DFT results

WC predicts that MgTi2Pt2 (No. 71) has a magnetic moment of 0.17 μB/atom. LDA (VWN) predicts that 1T-VS2 (P-3m1) (+1.12% shear strain between [11-20] and [0001]) has a magnetic moment of 0.00 μB/atom. DFT-LDA gives TiCo4Ga (F-43m) (on the lattice of LuCo4Ga) a magnetic moment of 0.24 μB/atom. rVV10+SOC predicts that TiVTaS6 (No. 156) has a magnetic moment of 0.11 μB/atom. r2SCAN meta-GGA gives Sr2FeO2F2 (No. 139) (uniaxial strain ∥ [110]: -2.4%) a magnetic moment of 0.53 μB/atom. TASK gives zircon-type dysprosium vanadate a magnetic moment of 0.83 μB/atom. MGGAC predicts that Pt2Co5NiGe4 (Fmm2) has a magnetic moment of 0.46 μB/atom. TM gives TiAg (Pmma) a magnetic moment of 0.53 μB/atom. r2SCAN meta-GGA gives Cs2IrClBr5 (No. 107) a magnetic moment of 0.11 μB/atom. r2SCAN meta-GGA predicts that CsVS2 (No. 15) has a magnetic moment of 0.00 μB/atom. DD-r2SCANH gives Cs2MoOF5 (No. 107) a magnetic moment of 0.11 μB/atom. HSE12s gives corundum-type vanadium sesquioxide a magnetic moment of 0.80 μB/atom. HSE06 hybrid DFT predicts that LaMnSbO6 (No. 149) (biaxially strained by -1% in the (10-10) plane) has a magnetic moment of 0.33 μB/atom. DFT (PBEsol) predicts that LaCo2Ga2B (No. 123) (+3.38% [100]/[001] shear strain) has a magnetic moment of 0.23 μB/atom. DFT-LDA predicts that Hg4MnSe2Te3 (Imm2) (remark: not the ground state) has a magnetic moment of 0.49 μB/atom. DFT-LDA predicts that TiMnTe4 (No. 164) (external pressure of 2 GPa) has a magnetic moment of 0.43 μB/atom. r2SCAN meta-GGA predicts that SrCo3Ga2 (No. 191) has a magnetic moment of 0.59 μB/atom. DFT-LDA gives TiFeCoSi (F-43m) (+1.5% biaxial strain in the (001) plane, other dimensions held) (remark: doubtful: the smearing may have much effect on the result) a magnetic moment of 0.24 μB/atom. As measured, unstrained TiFeCoSi (F-43m) has a saturation moment per atom of 0.3108 μB (magnetometry). r2SCAN meta-GGA predicts that RbCrF6 (R-3) (-1.2% biaxial strain in the (0001) plane) has a magnetic moment of 0.12 μB/atom. DFT (PBEsol) gives Sc2TiCu3 (No. 65) a magnetic moment of 0.12 μB/atom. HISS gives La2NiPdMn2Ge4 (C222) a magnetic moment of 0.89 μB/atom. PBEsol+U predicts that MgCr2O5 (No. 63) has a magnetic moment of 0.50 μB/atom. r2SCAN meta-GGA predicts that D019 Fe3Ga (uniaxial strain ∥ [0001]: -0.8%) has a magnetic moment of 1.85 μB/atom. r2SCAN meta-GGA gives RhNiCu2 (Fm-3m) a magnetic moment of 0.35 μB/atom.